With HSE06, we obtain for the (110) surface of Ba2Te3 in I41md (9.4 Å film) a computed smallest direct gap of 1.588 eV.

Calculations on thortveitite-type lutetium pyrosilicate with HSE06@PBE yield a computed smallest direct gap of 6.667 eV. As measured, Lu2Si2O7 (C2/m) has an optical gap of 7.15 eV (10 K, exciton peak in synchrotron VUV luminescence excitation).

Calculations on MgC2 in I4/mmm with AM05 yield a computed smallest direct gap of 3.445 eV.

Calculations on a 2D form of HfSSe in P2/m, no. 10 (2 layers) with PBE0@PBE yield a computed smallest direct gap of 2.118 eV.

With HSE06@PBE, we obtain for Ga2SeS in P-3m1 a computed smallest direct gap of 2.012 eV.

Calculations on a sheet of As2S3 in P21/c (2 layers) with PBEsol yield a computed smallest direct gap of 1.851 eV. As measured, bulk As2S3 (phase not stated) has a smallest direct gap of 2.9 eV (single crystal, 10 K, strong direct-transition edge, optical absorption).

With HSE06, we obtain for a sheet of Ge2Sc2Se5 in P-3m1 (1 layer) a computed smallest direct gap of 1.336 eV.

With PBEsol, we obtain for a (0 0 1)-oriented surface of scheelite strontium tungstate in I4<sub>1</sub>/a, no. 88 (11.8 Å film) a computed smallest direct gap of 4.286 eV.

With PW91, we obtain for a (110) thin film of Si<sub>2</sub>N<sub>2</sub>O (disilicon dinitride oxide) (about 9 Å thick, with Sb for the outermost N) a computed smallest direct gap of 1.750 eV.

With HSE06@PBE, we obtain for a 2D form of orthorhombic thallium fluoride in Pbcm, no. 57 (1 layer) a computed smallest direct gap of 4.609 eV.

Calculations on a 2D form of Sn<sub>2</sub>BiSb<sub>3</sub>Te<sub>8</sub> in Cm, no. 8 (1 layer) with GLLB-SC yield a computed smallest direct gap of 1.305 eV.

Calculations on a 2D form of Si<sub>3</sub>H with PBE0@PBE yield a computed smallest direct gap of 3.156 eV.

Calculations on a 2D form of PbSnO<sub>2</sub> in P4mm, no. 99 (2 layers) with HSE06@PBE yield a computed smallest direct gap of 2.078 eV.

With HSE06, we obtain for a (0 1 0)-oriented surface of ZrO<sub>2</sub> (zirconia) in Pnma, no. 62 (4.0 Å film) a computed smallest direct gap of 6.188 eV. Measurements on bulk ZrO2 (monoclinic, P21/c) find a smallest direct gap of 5.3 eV (electron energy loss spectroscopy).

With HSEsol, we obtain for the (111) surface of ceria (CeO2) in Fm-3m (9.5 Å film) a computed smallest direct gap of 3.498 eV. Experimentally, bulk CeO2 (cubic fluorite, Fm-3m) has a smallest direct gap of 3.27 eV (powder, UV-vis absorption).

With r2SCAN+D4, we obtain for a (1 0 0)-oriented surface of Ga<sub>4</sub>AlPAs<sub>4</sub> in Imm2, no. 44 (8.0 Å film) a computed smallest direct gap of 1.385 eV.

With LDA, we obtain for a (11-20)-oriented surface of GaAl<sub>2</sub>PAs<sub>2</sub> in P3m1, no. 156 (5.9 Å film) a computed smallest direct gap of 0.409 eV.

With HSE06, we obtain for a (001) thin film of BaCl<sub>2</sub> (barium chloride) (about 9 Å thick, with Br for the outermost Cl) a computed smallest direct gap of 6.219 eV.

Calculations on a (0 0 1)-oriented surface of B1 sodium fluoride (13.9 Å film) with HSE06@PBE yield a computed smallest direct gap of 7.760 eV. Measurements on bulk NaF (NaCl structure, Fm-3m) find a band gap of 12.0 eV (approximate value).

Calculations on SnPt<sub>3</sub>S<sub>8</sub> in P-3m1, no. 164 with HSE06 yield a computed smallest direct gap of 0.844 eV.

Calculations on a (0 1 0)-oriented surface of In<sub>2</sub>GaP<sub>2</sub>As in Imm2, no. 44 (8.2 Å film) with PBE0@PBE yield a computed smallest direct gap of 2.386 eV.

With HSE06@PBE, we obtain for Pb<sub>3</sub>SSe<sub>2</sub> in P-3m1, no. 164 a computed smallest direct gap of 0.780 eV.

With HSE06, we obtain for a (0 0 1)-oriented surface of rock-salt potassium fluoride (21.2 Å film) a computed smallest direct gap of 6.734 eV. As measured, bulk KF (Fm-3m) has a band gap of 10.9 eV.

Calculations on a 2D form of Sn<sub>3</sub>Ge<sub>5</sub>S<sub>4</sub>Se<sub>4</sub> in Pm, no. 6 (2 layers) with PBE0@PBE yield a computed smallest direct gap of 1.889 eV.